Within HSE, Li2ZnSiS4 [Pc] is found to have a calculated energy band gap of 4.68 eV. As measured, Li2ZnSiS4 (orthorhombic) has a band gap of 3.9 eV. Within HSE, RbInMo2O8 [P-3m1] is found to have a total magnetic moment per atom of 0.00 μB per atom. Within r2SCAN+rVV10, CuFeVO5 [C2/c] is found to have a total magnetic moment per atom of 0.00 μB per atom. HfZrPd [P4/mbm] was studied in GGA-PBE, where its ΔEf equals -0.46 eV atom⁻¹. MoMn [Pm-3m] was studied in r²SCAN, where its ΔEf equals 0.23 eV atom⁻¹. Within HSE, HgIn2S4 [I-42m] is found to have a calculated lowest direct bandgap of 1.99 eV. As measured, HgIn2S4 (Fd-3m) has a smallest direct gap of 1.75 eV (optical reflection). Within r²SCAN, La2Al3SiH2 [Imm2] (element: H) is found to have an energy above hull (E_hull) of the H-free host framework of 5 meV atom⁻¹. Y4MgO4Se3 [R-3m] was studied in r²SCAN, where its density equals 5.29 g/cm³, its E_compound − E_competing phases equals -1 meV atom⁻¹ and its E_coh equals 6.19 eV atom⁻¹. Eu3Ga2F8 [I4/mmm] was studied in r2SCAN+rVV10 (remark: the magnetic order is undecided), where its total magnetic moment per atom equals 1.54 μB per atom. Within GGA-PBE, Cs2Tl7I9 [C2/m] is found to have a ΔEf of -0.83 eV atom⁻¹. Within GGA-PBE, K2MgSn [P63/mmc] is found to have a density of 2.43 g/cm³, an E_compound − E_competing phases of 6 meV atom⁻¹, an E_coh of 1.77 eV atom⁻¹ and a DOS(EF) of 0.02 per eV per atom. Within r2SCAN+rVV10, ScV3O6 [R3] is found to have a volume per atom of 10.3 Å3/atom. RbLiCd3S4 [R3m] was studied in PBEsol, at 300 K with vibrations, where its vibrationally corrected PBEsol equilibrium volume at room temperature equals 24.50 Å3/atom. Cs2Se3 [Cmc21] was studied in HSE, where its calculated lowest direct bandgap equals 1.73 eV. MnBeSi [P4/nmm] was studied in r2SCAN+rVV10, where its density equals 4.60 g/cm³, its E_compound − E_competing phases equals 176 meV atom⁻¹, its E_coh equals 4.18 eV atom⁻¹ and its DOS(EF) equals 0.22 per eV per atom. CaFe3Tc4O12 [Im-3] was studied in r²SCAN, where its ΔEf equals -1.70 eV atom⁻¹.